[PET-OMat-S (machine-learned potential)] LaMg2 (space group P63/mmc): cell volume per atom = 28 Å^3/atom [measured: LaMg2 (Fd-3m): volume 28.49 Å³/atom (295 K, diffraction)]
[PBEsol] Al2Ga2NSb3 (space group Pm, #6): cell volume per atom = 24 Å^3/atom
[PBE] SnSi5C6 (space group R3, #146), [1-100] axis strained uniaxially by -0.75%: cell volume per atom = 11 Å^3/atom
[r²SCAN+rVV10] α-molybdenum ditelluride, +2% (0001) biaxial strain: cell volume per atom = 27 Å^3/atom [measured: unstrained MoTe2 (P63/mmc): volume 24.96 Å³/atom (diffraction)]
[PBE] rhombohedral Al4C3 (space group R-3m), +1.6% biaxial strain in the (0001) plane: cell volume per atom = 12 Å^3/atom [measured: unstrained Al4C3 (R-3m): volume 11.42 Å³/atom (diffraction)]
[PET-MAD-S 1.6 (machine-learned potential)] MoVTiSi6 (space group P2, #3): cell volume per atom = 13 Å^3/atom
[PBE] B2AsSb (space group R3m, #160), [0001] axis strained uniaxially by +2%: cell volume per atom = 17 Å^3/atom
[PBE+D3(BJ)] Zr4S5SeTe2 (space group P3m1), at 2 GPa (remark: doubtful): cell volume per atom = 22 Å^3/atom
[MACE-MPA-0 (machine-learned potential)] Ta2Nb4C3 (space group C2/m), C2/m order with 50% unlike pairs: cell volume per atom = 14 Å^3/atom
[SevenNet-l3i5+D3(BJ) (machine-learned potential)] trigonal tellurium (space group P3121, #152), [1-100] axis strained uniaxially by +3%: cell volume per atom = 32 Å^3/atom [measured: unstrained Te (P3221): volume 33.77 Å³/atom (diffraction)]
[SevenNet-l3i5 (machine-learned potential)] Cu2Ag3Cl5 (space group C2/m, #12), -3% (010) biaxial strain: cell volume per atom = 23 Å^3/atom
[PBEsol] PdCu5Sn2 (space group Pm): cell volume per atom = 14 Å^3/atom
[MACE-MPA-0 (machine-learned potential)] TiCo2Ni (space group P4/mmm), +1.6% biaxial strain in the (100) plane: cell volume per atom = 12 Å^3/atom
[PBE] Al4Ga4Fe4Ho (space group I4/mmm, #139): cell volume per atom = 15 Å^3/atom
[PBEsol] RuBiO3 (space group Pm-3m): cell volume per atom = 12 Å^3/atom
[revTPSS] CrNbTiN3 (space group P3m1, #156): cell volume per atom = 10 Å^3/atom
[revPBE] NiPdPt2Si4 (space group Pm, #6): cell volume per atom = 15 Å^3/atom
[PBEsol] Sc3Y2N5 (space group I4/mmm): cell volume per atom = 13 Å^3/atom
[PET-OMat-S (machine-learned potential)] LaC3O6H3 (space group R3m, #160): cell volume per atom = 11 Å^3/atom
[Tersoff (force field)] ordered Ge0.125Si0.875 (space group P-43m, #215), [111] axis strained uniaxially by +2%: cell volume per atom = 21 Å^3/atom
[MACE-MPA-0 (machine-learned potential)] Ti3CN2 (space group P-3m1, #164): cell volume per atom = 10 Å^3/atom
[LDA] ordered K0.5Na1.5Ga3 (space group I4mm, #107), +3% (001) biaxial strain: cell volume per atom = 24 Å^3/atom
[PBEsol] NiRuGe (space group P63/mmc, #194): cell volume per atom = 13 Å^3/atom
[PBEsol] V3CN2 (space group C2/m, #12): cell volume per atom = 9 Å^3/atom